Simulation summary

1. pyrite FeS2 [Pa-3]: PET-OMATPES (a learned potential that was trained on r2SCAN), at its own relaxed structure and not DFT's energy of formation -0.50 eV per atom [measured: formation enthalpy = -178.2 kJ/mol]
2. C14 YOs2 [P63/mmc]: LDA energy of formation -0.29 eV per atom [measured: formation enthalpy = -74.4 kJ/mol (powder, direct synthesis calorimetry at 1473 K)]
3. CrF2 [P21/c]: vdW-DF3-opt2 energy of formation -2.30 eV per atom [measured: formation enthalpy = -757 kJ/mol (298 K)]
4. InBa3S4Cl [I4/mcm]: RPBE energy of formation -1.73 eV per atom
5. orthorhombic palladium monogermanide: rVV10 energy of formation -0.39 eV per atom
6. gold trichloride [P21/c]: rVV10 energy of formation -0.43 eV per atom [measured: formation enthalpy = -28.3 kcal/mol (298 K)]
7. XA-type CoFe2Si: AM05 energy of formation -0.42 eV per atom
8. rock-salt lithium bromide: r2SCAN0 energy of formation -1.81 eV per atom [measured: formation enthalpy = -350.2 kJ/mol (298 K)]
9. α-beryllium dihydride [Ibam]: HSE06 energy of formation -0.08 eV per atom [measured: BeH2 (phase not stated): formation enthalpy = -19.05 kJ/mol (298 K)]
10. orthorhombic perovskite sodium trifluoromanganate: revTPSS energy of formation -2.48 eV per atom
11. antimony sulfide bromide [Pnma]: BEEF-vdW energy of formation -0.47 eV per atom
12. Cu2CeSi2 [I4/mmm]: PBE0 energy of formation -0.68 eV per atom
13. C40 TaSi2 [P6422]: AM05 energy of formation -0.63 eV per atom [measured: formation enthalpy = -28 kcal/mol (approximate value)]
14. Mo4GaS8 [F-43m]: r2SCAN0 energy of formation -0.98 eV per atom
15. MoPt2-type VPt2 [Immm]: BLYP energy of formation -0.54 eV per atom [measured: formation enthalpy = -111.6 kJ/mol (direct synthesis calorimetry at 1473 K)]
16. natrotantite (Ta4Na2O11): rev-vdW-DF2 energy of formation -2.89 eV per atom
17. PtTe [R-3m]: optB86b-vdW energy of formation -0.31 eV per atom
18. monoclinic NiP2 [C2/c]: r2SCAN+D3 (remark: D3 may have made this false) energy of formation -0.44 eV per atom [measured: formation enthalpy = -40 kcal/mol (298 K)]
19. Ga4Pb4GeS12 [P-421c]: r2SCAN energy of formation -0.74 eV per atom
20. In2Ag2GeSe6 [Cc]: rVV10 energy of formation -0.31 eV per atom
21. chromium monoboride [Cmcm]: PBEsol energy of formation -0.58 eV per atom [measured: formation enthalpy = -75.4 kJ/mol (orthorhombic)]
22. In2Ba2Se5 [Pbca]: revTPSS energy of formation -1.34 eV per atom
23. rock-salt gadolinium monoarsenide: r2SCAN energy of formation -1.73 eV per atom [measured: formation enthalpy = -74.4 kcal/mol (NaCl structure)]
24. SnTl2S3 [C2/m]: revPBE energy of formation -0.40 eV per atom
25. dilithium molybdate [R-3]: MS2 energy of formation -2.19 eV per atom [measured: formation enthalpy = -1521 kJ/mol (hexagonal)]
26. tetragonal AuCsBr3 perovskite: HSE06 energy of formation -0.98 eV per atom
27. GdNO5H2 [P21]: LAK energy of formation -1.63 eV per atom
28. thulium sesquisulfide [Ia-3]: r2SCAN0 energy of formation -2.50 eV per atom
29. cubic trihafnium tetranitride: revTPSS energy of formation -1.68 eV per atom
30. cubic perovskite cesium trichlorostannate: PBE energy of formation -1.49 eV per atom
31. Rh3Sc [Pm-3m]: MS2 energy of formation -0.60 eV per atom [measured: formation enthalpy = -206.8 kJ/mol (powder, direct synthesis calorimetry)]
32. Y2C electride [R-3m]: r2SCANh energy of formation -0.42 eV per atom